Calculated properties

r²SCAN run on Cs₃GaF₆ (space group I4/m) finished: average volume per atom = 20.7 Å³/atom; vs experiment: Cs3GaF6 (Fm-3m): volume 21.08 Å³/atom (diffraction)